Calculated properties

Q: What does OFR2 give for monoclinic Cu<sub>2</sub>GeS<sub>3</sub> (space group Cc)?
A: The formation energy is -0.36 eV/atom.
In the lab, Cu2GeS3 (Cc) shows a formation enthalpy of -213.7 kJ/mol (298 K, EMF with Cu4RbCl3I2 solid electrolyte).